We ran r²SCAN on CaMn₂P₂ (space group P3̄m1) (spin polarisation off) and found that its DOS near E_F (about ±0.4 eV) is 1.044 states/eV per atom.
We ran SevenNet-l3i5 (machine-learned potential) on Cs₂IBr (space group Fm3̄m) and found that its G_Hill is 3.27 GPa, its Young's modulus E in the Hill approximation is 8.88 GPa, its stiffness matrix element C11 is 19.31 GPa, its stiffness matrix element C12 is 5.83 GPa, its stiffness matrix element C44 is 1.93 GPa and its Poisson's ratio (Voigt–Reuss–Hill average) is 0.357.
When Na₄MgAg (space group I422) is calculated with PBEsol, the average volume per atom is 29 A^3/atom.
When GaScO3 (space group P3m1) (on the lattice of AlScO3) is calculated with PBE+D3(BJ), the lowest zone-center optical phonon frequency (negative if imaginary) is 94.69 1/cm, the relative permittivity ε_r (electronic contribution, averaged over directions) is 4.442, the zero-frequency electronic refractive index (directional average) is 2.108 and the signed birefringence (n_ε − n_ω) is -0.127.
When CaYAl₈ (space group Cmmm) (uniaxially strained by +1.2% along [010]) is calculated with PBE, the lattice parameter along the a axis is 5.965 Å, the lattice parameter b is 11.58 Å, the lattice parameter c is 5.940 Å, the theoretical density is 2.792 g/cc, the average distance from each atom to its closest neighbor is 2.723 Å and the smallest first-neighbour distance of yttrium is 3.227 Å.
We ran PBE on delafossite CuScO₂ (space group R3̄m) and found that its average volume per atom is 13 A^3/atom. Experimentally, it has a volume of 12.75 Å³/atom (diffraction).
We ran PBE on rutile GeO₂ (space group P4₂/mnm) (biaxially strained by +0.5% in the (001) plane) (remark: doubtful) and found that its static k value is 16. As measured, unstrained GeO2 (P42/mnm) has a static permittivity of 14.5 (single crystal, in the basal plane, infrared reflectance).
When B2 RuAl (space group Pm-3m) is calculated with LDA, the average volume per atom is 13 A^3/atom. Measurements on it find a volume of 13.39 Å³/atom (diffraction).
When Al₃PAs₂ (space group P3m1) is calculated with PET-MAD-S 1.6 (machine-learned potential), the average volume per atom is 22 A^3/atom.
When AgIn (space group P4/mmm) is calculated with PBEsol, the lattice parameter along the a axis is 3.077 Å, the lattice parameter c is 4.185 Å, the theoretical density is 9.335 g/cc, the average distance from each atom to its closest neighbor is 3.018 Å, the smallest first-neighbour distance of silver is 3.018 Å and the longest Ag–neighbour distance in the first coordination sphere is 3.077 Å.
We ran LDA on Sr₂ZnN₂ (space group I4/mmm) (biaxially strained by +2% in the (100) plane) and found that its calculated E_g (direct) is 0.617 eV.
We ran PET-OMat-S (machine-learned potential) on δ-WN (space group P6̄m2) (uniaxially strained by +1% along [11̄00]) and found that its strain energy per atom is 1.644 meV/atom and its uniaxial tensile stress (negative in compression) is 4.820 GPa.
We ran HSEsol on a sheet of GeSe (+1.5% biaxial strain in its plane) and found that its electron affinity is 3.4 eV.
We ran SCAN on La₂Ru₆InSi₃ (space group Pmm2) (uniaxially strained by +3% along [001]) and found that its calculated band gap is 0.0 eV.
We ran PBEsol on NbWMo₂Ge₈ (space group Pmmm) and found that its formation energy is -0.2 eV/atom.
When LaAu₂AlO₄ (space group C2/m) (10 GPa) is calculated with PW91, the calculated E_g (direct) is 1.497 eV.